First-principles data

MACE-MPA-0 (machine-learned potential) gives In$_2$AuSb$_2$ in No. 41 a bulk modulus B of 47 GPa. CHGNet 0.3.0 (machine-learned potential) predicts that aluminum nitride has a bulk modulus B of 216 GPa. Experiment gives AlN (P63mc) a bulk modulus of 211 GPa (wurtzite). PET-MAD-S 1.6 (machine-learned potential) gives HgLa$_4$ZnSe$_8$ in No. 82 a bulk modulus B of 44 GPa. GGA-PBEsol predicts that cubic perovskite yttrium orthoaluminate has a bulk modulus B of 216 GPa. In experiments on YAlO3 (Pnma), the bulk modulus is 192 GPa (isothermal equation of state from diffraction to 8.8 GPa). CHGNet 0.3.0 (machine-learned potential) predicts that SbTaO$_4$ in No. 65 has a bulk modulus B of 160 GPa. DFT-LDA gives zinc-blende GaBi in F-43m a bulk modulus B of 46 GPa. GGA-PBEsol predicts that Ge$_7$SeTe$_6$ in No. 146 has a bulk modulus B of 41 GPa. PET-OMat-S (machine-learned potential) predicts that TaN in P63/mmc (on the lattice of MoN) has a bulk modulus B of 464 GPa. Experimentally, TaN (P-6m2) has a bulk modulus of 351 GPa (powder, in situ high-pressure X-ray diffraction). GGA-PBEsol gives rock-salt tantalum carbide a bulk modulus B of 346 GPa. In the lab, it shows a bulk modulus of 330 GPa (298 K, isothermal). PET-OMat-S (machine-learned potential) predicts that In$_2$B$_2$AsSb$_3$ in No. 25 (remark: doubtful: it relaxed to a cell whose proportions differ from the given one's by over 8%) has a bulk modulus B of 52 GPa. PET-OMat-S (machine-learned potential) gives CrWB$_8$ in No. 12 a bulk modulus B of 262 GPa. r2SCAN meta-GGA predicts that HgTe in F-43m has a bulk modulus B of 40 GPa. As measured, it has a bulk modulus of 47.59 GPa. PET-OMat-S (machine-learned potential) predicts that Sc$_2$YN$_3$ in No. 63 has a bulk modulus B of 146 GPa. r2SCAN meta-GGA predicts that SnSe in P42/mmc has a bulk modulus B of 35 GPa. In the lab, SnSe (alpha-SnSe, GeS type, orthorhombic Pnma) shows a bulk modulus of 31.1 GPa (synchrotron powder XRD in DAC). GGA-PBE predicts that Al$_2$GaPAs$_2$ in No. 119 has a bulk modulus B of 70 GPa. GGA-PBEsol predicts that ordered ZnSe$_{0.25}$Te$_{0.75}$ in No. 115 has a bulk modulus B of 54 GPa. optB88-vdW predicts that ZnAu$_3$ in No. 221 has a bulk modulus B of 138 GPa. PET-OMAD-S (machine-learned potential) gives TiTaN$_2$ in No. 174 a bulk modulus B of 270 GPa. PET-OMAD-S (machine-learned potential) gives Pt4Zn3Sn3 in P2/m a bulk modulus B of 131 GPa. WC predicts that HgCd$_2$Te$_3$ in No. 44 has a bulk modulus B of 46 GPa. PBEsol+D3 predicts that ordered Ga$_{0.5}$Al$_{0.5}$N in No. 156 has a bulk modulus B of 200 GPa. MACE-MPA-0 (machine-learned potential) gives InBi$_2$ScO$_6$ in No. 148 a bulk modulus B of 91 GPa. GGA-PBEsol predicts that germanium has a bulk modulus B of 68 GPa. Experimentally, it has a bulk modulus of 77 GPa (diamond structure, single crystal). GFN1-xTB (tight binding) gives V$_3$Ti$_4$N$_7$ in No. 12 a bulk modulus B of 216 GPa. PET-MAD-S 1.6 (machine-learned potential) gives Ti$_5$HfN$_6$ in No. 187 a bulk modulus B of 255 GPa. GGA-PBE predicts that molybdenum has a bulk modulus B of 260 GPa. When Mo (Im-3m) is measured, the bulk modulus is 261 GPa (bcc). SevenNet-l3i5 (machine-learned potential) predicts that Pt$_5$Pd in No. 187 has a bulk modulus B of 215 GPa. PBE+D3(BJ) predicts that AlBNAs in P-6m2 (on the lattice of AlBNP) has a bulk modulus B of 113 GPa. SevenNet-0+D3(BJ) (machine-learned potential) predicts that ordered GaSe$_{0.875}$S$_{0.125}$ in No. 156 has a bulk modulus B of 26 GPa. GFN1-xTB (tight binding) gives Ge$_3$C in No. 115 a bulk modulus B of 96 GPa. GGA-PBEsol gives WRb$_2$Br$_6$ in No. 225 a bulk modulus B of 15 GPa. vdW-DF-cx predicts that Ga$_4$SbN$_3$ in No. 215 has a bulk modulus B of 107 GPa.